formula; space group; case; functional; remark; result; experimental value
Cd5AuAg2; No. 71; -; r2SCAN meta-GGA; doubtful: two programs disagree under PBEsol; "average nearest-neighbour interatomic distance 2.960 Å; average distance from Au to its 12 nearest neighbors 3.014 Å"; -
CuAu-type CGSe; -; -; r2SCAN meta-GGA; without LO-TO splitting; highest-frequency Γ mode without LO–TO splitting 261 cm-1; CuGaSe2 (I-42d): highest zone-centre phonon = 257 cm⁻¹ (polarised infrared reflectivity)
Rb2Pt3Se4; No. 69; -; HSE06 hybrid DFT; -; "theoretical direct band gap 2.198 eV; directional harmonic mean hole mass ⟨1/mh*⟩⁻¹ 0.843 m_0"; -
AgSnCl3; No. 1; -; WC; -; formation energy per atom -0.85 eV per atom; -
Nb4W3Mo2; P-3m1; -; HSE06 hybrid DFT; -; electronic DOS in a window of about ±0.2 eV centered on the Fermi energy 0.458 states/eV per atom; -
LiTaIrGa; F-43m; -; HSE06 hybrid DFT; doubtful: it includes the strain energy of another functional's geometry; formation energy per atom -0.74 eV per atom; -
CuAu7Ag2; C2; -; PET-OMat-S (machine-learned potential); -; formation energy per atom -0.04 eV per atom; -
tungsten triselenide (WSe3); No. 221; under biaxial strain of +0.8% in the (001) plane; HSE06 hybrid DFT; doubtful; energy relative to the unstrained structure 1.938 meV/atom; -